Calculated properties

Ga2InN2Sb (space group P1, #1) was studied in HSE06, where its calculated band gap equals 0.0 eV.

Within r2SCAN, VWC (space group P31m) is found to have a heat of formation of -0.4 eV/atom.

HfBaLi2O4 (space group I-42m, #121) (fixed Li2BaTiO4 cell) was studied in DD-RSH-CAM, where its calculated band gap equals 7.2 eV.

AlGa4N2As3 (space group R3m, #160) ((0001) plane strained biaxially by -0.5%) was studied in PET-OMat-S (machine-learned potential), where its lowest zone-center optical phonon frequency (negative if imaginary) equals 42.81 1/cm.

AuAlS2 (space group P2/c) (+0.75% uniaxial strain along [001]) was studied in HSE06, where its longest S–neighbour distance in the first coordination sphere equals 2.480 Å and its average lateral strain equals -0.140 %.

Mg3Zn2O5 (space group C2/m) (+0.75% biaxial strain in the (010) plane) was studied in HSE06, where its lowest zone-center optical phonon frequency (negative if imaginary) equals 137.1 1/cm.

Within PBEsol, Al2LaScSi2 (space group P-3m1, #164) is found to have an elastic stiffness coefficient c33 of 101.1 GPa, an elastic stiffness coefficient c44 of 69.67 GPa, an unscreened plasma energy averaged over polarisation directions of 2.831 eV, an ωp ∥ c of 2.469 eV, a bulk resistivity × MFP, directional mean of 29.59 10⁻¹⁶ Ω m² and a resistivity–mean free path product in the basal plane of 27.02 10⁻¹⁶ Ω m².

AgCs3Br2 (space group I4/mmm, #139) was studied in PBEsol, where its heat of formation equals -1.2 eV/atom.

Within PBEsol, V2Ca2O7 (space group C2/m, #12) is found to have a θD from the mean sound velocity of 431.4 K.

ZrSr2O3F2 (space group P4/nmm, #129) was studied in r2SCAN, where its CBM effective mass equals 0.55 m0.

Within r2SCAN, AlBiF6 (space group R-3, #148) (remark: without LO-TO splitting) is found to have a highest-frequency Γ mode without LO–TO splitting of 595 1/cm.

Zn2ScSbO6 (space group R3, #146) (uniaxially strained by +1.2% along [0001]) was studied in HSE06+BSE, where its refractive index n at 589 nm with electron-hole interaction equals 2.061.

NiSi2P3 (space group Imm2, #44) was studied in LDA, where its calculated band gap equals 0.0 eV.

SnPbSc2O6 (space group R3, #146) was studied in WC, where its calculated band gap equals 2.3 eV.

Within rMS-RPBEl, TaZrBa2O6 (space group P4/mmm, #123) (remark: doubtful: it includes the strain energy of another functional's geometry) is found to have a heat of formation of -2.9 eV/atom.

Within r2SCAN, ZnCoBa2O2Se2 (space group P3m1, #156) (fixed Sr2CoZnO2Se2 cell) is found to have a maximum site-projected spin moment of 2.299 Bohr magnetons.

Within r2SCAN, 6H-SiC (space group P63mc) (+0.8% biaxial strain in the (0001) plane) is found to have an E_strain of 2.477 meV atom⁻¹ and a mean in-plane normal stress in the tension-positive convention of 4.833 GPa.

Within HSE06, Pd2Si (space group Fm-3m, #225) is found to have a DOS within ~0.2 eV of EF of 0.513 states/eV per atom and an average Fermi velocity of 6.469 10⁵ m/s.

β-GaSe (1 GPa) was studied in rev-vdW-DF2, where its lowest zone-center optical phonon frequency (negative if imaginary) equals 25.24 1/cm, its κl,avg (300 K) equals 13.66 W m⁻¹ K⁻¹, its κ_lat ⊥ c at room temperature equals 19.08 W m⁻¹ K⁻¹, its κL along the c axis at room temperature equals 2.834 W m⁻¹ K⁻¹ and its directionally averaged lattice thermal conductivity at room temperature without isotope scattering equals 14.30 W m⁻¹ K⁻¹. As measured, GaSe (P-6m2) at ambient pressure has a thermal conductivity of 2 W/(m K) (single crystal, along c, 300 K, read from curves of Guseinov & Rasulov 1966) and a thermal conductivity of 16.2 W/(m K) (single crystal, in the basal plane, 300 K, read from curves of Guseinov & Rasulov 1966).

Within revTPSS, Ta3As (space group Pm-3n) (on the lattice of V3As) (remark: doubtful) is found to have a DOS within ~0.2 eV of EF of 0.353 states/eV per atom.

Ir2MoMg (space group P4/mmm, #123) was studied in PBEsol, where its θD from the mean sound velocity equals 394.1 K.

Li3K2I5 (space group C2/m, #12) was studied in PBEsol, where its incompressibility equals 14 GPa.

Within r2SCAN, Mo2VNb (space group P4/mmm, #123) is found to have an intrinsic resistivity at 300 K of 5 uOhm cm.

Within LDA, TiBaAs2O8 (space group C2/m, #12) (remark: doubtful: it includes the strain energy of another functional's geometry) is found to have a heat of formation of -2.4 eV/atom.